First-principles data

Calculations on Al<sub>2</sub>PAs (P3m1) with DFT-r2SCAN yield an average volume per atom of 21.7 Å³/atom.
With LAK, we obtain for NiAs2 (C2/c) an average volume per atom of 19.0 Å³/atom. Experimentally, NiAs2 (Pnnm) has a volume of 16.29 Å³/atom (diffraction).
With DFT-HSE06, we obtain for Ra<sub>4</sub>AsP<sub>3</sub>H<sub>4</sub> (R3m) (remark: doubtful: it includes the strain energy of another functional's geometry) a ΔH<sub>mix</sub> relative to RaAsH (R3m) and RaPH (R3m) of 2.042 meV per atom.
With MACE-MPA-0 (machine-learned potential), we obtain for AuF<sub>3</sub> (P6<sub>3</sub>22) a lowest zone-centre optic mode frequency (negative when imaginary) of -135.4 1/cm.
Calculations on Ba<sub>4</sub>SeS<sub>5</sub> (Cm) with DFT-PBEsol yield a G<sub>H</sub> of 16.62 GPa, a Hill Young's modulus E<sub>H</sub> of 43.80 GPa, a largest normal-mode wavenumber at the simulation cell's Brillouin-zone center of 398.9 1/cm, a ΔH<sub>mix</sub> relative to Ba<sub>2</sub>Se<sub>3</sub> (Cmc21) and Ba<sub>2</sub>S<sub>3</sub> (Cmc21) of 0.625 meV per atom, a Poisson's ratio (Voigt–Reuss–Hill average) of 0.318 and a longitudinal sound velocity v<sub>l</sub> (polycrystalline) of 3.686 km/s.
Calculations on SnGeSi (C2/m) with BEEF-vdW yield an average volume per atom of 26.6 Å³/atom.
Calculations on CaV<sub>2</sub>O<sub>6</sub> (C2/m) (-1.5% (001) biaxial strain) with DFT-r2SCAN (remark: doubtful: two programs disagree under PBEsol) yield a unit-cell edge length a of 9.964 Å. Measurements on CaV2O6 (C2/m) find a = 10.063, b = 3.674, c = 7.04 Å (powder, synchrotron X-ray diffraction, on the paper's own axes).
With DFT-PBEsol, we obtain for Ti<sub>4</sub>Cr (I4/m) (+1.5% (001) biaxial strain) an average volume per atom of 15.7 Å³/atom.
Calculations on MoV<sub>2</sub>C<sub>2</sub> (R-3m) with vdW-DF-cx yield a calculated bandgap of 0.00 eV.
With DFT-r2SCAN, we obtain for AgCuSrGeSSe3 (P1) a lowest zone-centre optic mode frequency (negative when imaginary) of 30.29 1/cm.
Calculations on NiRhAl<sub>2</sub> (P3m1) with OFR2 yield a near-Fermi-level density of states (DOS, window half-width ≈ 0.2 eV) of 0.614 states/eV per atom and a mean carrier speed at the Fermi energy of 3.908 10⁵ m/s.
Calculations on W with DFT-PBEsol yield a near-Fermi-level density of states (DOS, window half-width ≈ 0.2 eV) of 0.461 states/eV per atom, a mean carrier speed at the Fermi energy of 8.213 10⁵ m/s, a polarization-averaged intraband plasma energy of 7.790 eV and an orientationally averaged ρλ figure of merit of 7.889 10⁻¹⁶ Ω m². In the lab, it shows a plasma energy of 6.41 eV (Drude fit by eye to infrared optical constants). In the lab, W (Im-3m) shows a product of resistivity and mean free path of 10.1 10⁻¹⁶ Ω m² (film, by Fuchs' model, Fuchs-Sondheimer fit of resistivity against thickness).
With DFT-PBEsol, we obtain for Sc<sub>2</sub>N (R-3m) a lowest zone-centre optic mode frequency (negative when imaginary) of 51.61 1/cm, a ρ<sub>ph</sub>(300 K) in the ab plane of 27.57 uOhm cm, a c-axis ρ<sub>e</sub>-ph at room temperature of 107.7 uOhm cm, an electron-phonon coupling constant λ of 0.303 and a 300 K electron mean free path of 4.282 nm.
With DFT-r2SCAN, we obtain for BaSrY<sub>2</sub>Se<sub>6</sub> (Cm) a low-frequency dielectric constant of 12.4.
With DFT-HSE06, we obtain for Rh<sub>5</sub>Pt (P4/mmm) a formation energy per atom of -0.01 eV/atom.
With DFT-r2SCAN, we obtain for InGaAlP3 (Cm) a lowest zone-centre optic mode frequency (negative when imaginary) of 85.57 1/cm, an average lattice thermal conductivity at room temperature of 33.32 W/m·K and an average κ<sub>L</sub> at room temperature (isotopically pure) of 33.62 W/m·K.
With DFT-r2SCAN, we obtain for InGa<sub>5</sub>As<sub>3</sub>Sb<sub>3</sub> (P3m1) (+2.4% (0001) biaxial strain) a strain along the (0001) plane normal of -1.179 %.
With HSEsol, we obtain for ZrS<sub>2</sub> (R-3m) a calculated bandgap of 1.49 eV. Experiment gives ZrS2 (P-3m1) a band gap of 1.7 eV.
With DFT-HSE06, we obtain for Ti6PdSn (Pm-3) a lowest zone-centre optic mode frequency (negative when imaginary) of 128.1 1/cm.
Calculations on ThSe<sub>2</sub>Cl<sub>2</sub> (C2/m) (-1.5% (001) biaxial strain) with r2SCAN+D3(BJ) yield an average volume per atom of 29.0 Å³/atom.
Calculations on Cu2HgGeTe2SSe (Cm) (-2.4% uniaxial strain along [001]) with DFT-HSE06 (remark: doubtful) yield a calculated bandgap of 0.51 eV.
Calculations on Cu3Au-type Ni<sub>3</sub>Sn with AM05 yield a formation energy per atom of -0.25 eV/atom. In the lab, Ni3Sn (LT, P63/mmc) shows a formation enthalpy of -93.8 kJ/mol (298 K).
With mBEEF, we obtain for MgZrPdAg (F-43m) a formation energy per atom of -0.51 eV/atom.
With DFT-PBEsol, we obtain for Zr<sub>3</sub>MoSi<sub>2</sub>Ge<sub>2</sub> (Pmm2) an average volume per atom of 17.3 Å³/atom.
Calculations on SnGe (Pmma) (at 6 GPa) with DFT-r2SCAN yield a near-Fermi-level density of states (DOS, window half-width ≈ 0.2 eV) of 0.041 states/eV per atom.
With DFT-r2SCAN, we obtain for Si<sub>3</sub>CN<sub>4</sub> (Pm) a low-frequency dielectric constant of 8.5.
With r2SCAN+D3(BJ), we obtain for FrAgF<sub>5</sub> (C2/m) a formation energy per atom of -1.68 eV/atom.
Calculations on Ru<sub>2</sub>ZrN (Cmmm) with MACE-MPA-0 (machine-learned potential) yield a G<sub>H</sub> of 77.84 GPa, a Hill Young's modulus E<sub>H</sub> of 205.5 GPa, a Poisson's ratio (Voigt–Reuss–Hill average) of 0.320, a longitudinal sound velocity v<sub>l</sub> (polycrystalline) of 5.620 km/s, a polycrystalline transverse sound velocity of 2.891 km/s and a Debye temperature (elastic) of 402.8 K.
Calculations on Cd<sub>2</sub>Ga<sub>2</sub>O<sub>5</sub> (R3m) (using the Zn<sub>2</sub>Ga<sub>2</sub>O<sub>5</sub> cell parameters) with DFT-r2SCAN yield an avg. NN distance r<sub>NN</sub> of 1.941 Å and a mean bond length between the Cd site and its 4 nearest neighbours of 2.041 Å.
With PET-OMat-S (machine-learned potential), we obtain for MgAu2SnSe3Te (Cm) a formation energy per atom of -0.35 eV/atom.
With DFT-HSE06, we obtain for Ba<sub>2</sub>ZnWO<sub>6</sub> (I4/mmm) (using the Sr<sub>2</sub>ZnWO<sub>6</sub> cell parameters) a calculated bandgap of 4.48 eV.
Calculations on In5P4Sb (I-4) (on the lattice of In5As4Sb) with GFN1-xTB (tight binding) (remark: without LO-TO splitting) yield a highest optical phonon frequency at Γ of 313 1/cm.